DFT results

With GW (G₀W₀@PBE), we obtain for BN [F-43m, no. 216] (+1.2% uniaxial strain along [110]) a calculated Eg (direct) of 10.82 eV. Experimentally, BN (hexagonal (layered), P63/mmc) has a smallest direct gap of 6.42 eV (film, 300 K, photocurrent excitation spectroscopy). With DFT (PBE), we obtain for BGaP2 [P-4m2, no. 115] (at 1.5 GPa) a calculated Eg (direct) of 0.729 eV. Calculations on ordered Ga0.25Al0.75N [I-42m, no. 121] (-1.5% biaxial strain in the (100) plane) with AM05 yield a calculated Eg (direct) of 3.199 eV. In the lab, Ga0.25Al0.75N (alloy, wurtzite, P63mc) shows a band gap of 5.25 eV (film, 300 K, deep-UV photoluminescence). Calculations on α-AlF3 [R-3c, no. 167] (at 10 GPa) with HSE06 hybrid DFT yield a calculated Eg (direct) of 11.12 eV. As measured, AlF3 (R-3c) at ambient pressure has a band gap of 11.0 eV (approximate value). Calculations on zinc-blende BP [F-43m] (-3% biaxial strain in the (001) plane) with GW (G₀W₀@PBE) yield a calculated Eg (direct) of 4.168 eV. In the lab, BP (F-43m) shows a smallest direct gap of 4.25 eV (film, photo- and electroreflectance). With HSE06@PBE, we obtain for rocksalt FNa (+1% biaxial strain in the (001) plane) a calculated Eg (direct) of 8.341 eV. When unstrained FNa (NaCl structure, Fm-3m) is measured, the band gap is 12.0 eV (approximate value). Calculations on B1 INa with HSE06@PBE yield a calculated Eg (direct) of 4.656 eV. When it is measured, the band gap is 5.9 eV (rock salt, mostly low-temperature values). With GLLB-SC, we obtain for antifluorite Li2S [Fm-3m, no. 225] a calculated Eg (direct) of 7.045 eV. Calculations on ordered Mg0.5Zn0.5Se [P3m1, no. 156] with HSE03 yield a calculated Eg (direct) of 2.594 eV. Calculations on B6O [R-3m, no. 166] with HSE06@PBE yield a calculated Eg (direct) of 2.834 eV. Calculations on TiSiC2 [R3m] (+2% biaxial strain in the (0001) plane, other dimensions held) with PBE0 yield a calculated Eg (direct) of 2.959 eV. Calculations on As2CaMg2 [P-3m1, no. 164] (+1.5% biaxial strain in the (0001) plane, other dimensions held) with DFT-LDA yield a calculated Eg (direct) of 1.236 eV. With HSE06 hybrid DFT, we obtain for NiAs-type MgS a calculated Eg (direct) of 4.743 eV. Calculations on zincblende Si0.5Ge0.5 [F-43m, no. 216] (-0.5% biaxial strain in the (001) plane) with GFN1-xTB (tight binding) yield a calculated Eg (direct) of 1.848 eV. With PBE0, we obtain for AlAs3B2 [I-4m2, no. 119] a calculated Eg (direct) of 2.082 eV. Calculations on beta-cristobalite O2Si [I-42d, no. 122] (+0.75% biaxial strain in the (001) plane) with HSE06@PBE yield a calculated Eg (direct) of 7.674 eV. In experiments on unstrained O2Si (P42/mnm), the optical gap is 8.75 eV (single crystal, 290 K, optical absorption threshold).